[SevenNet-0 (machine-learned potential)] Ba1 Co1 Si2 in Pmmn, No. 59: volume = 20.3 Å³/atom
[r²SCAN] Cs4 Se5 Te1 in Cm, No. 8: volume = 39.8 Å³/atom
[r²SCAN] Cu2 Ru3 Ta1 Ti4 in R3m, No. 160: volume = 14.6 Å³/atom
[r²SCAN] Sc5Pt4Ga in P4/mmm: volume = 17.9 Å³/atom
[SevenNet-0 (machine-learned potential)] B19 VPt in Pmma, No. 51: volume = 14.3 Å³/atom [experiment: VPt (P4/mmm): volume 14.08 Å³/atom (diffraction)]
[PBEsol] Mg1 S2 Te2 Zn3 in Cm, No. 8: volume = 24.5 Å³/atom
[PET-OMat-S (machine-learned potential)] Mo1 Ni5 in Cmmm, No. 65: volume = 11.5 Å³/atom
[r²SCAN] Ga6 In1 N3 P1 Sb3 in Cm, No. 8: volume = 19.1 Å³/atom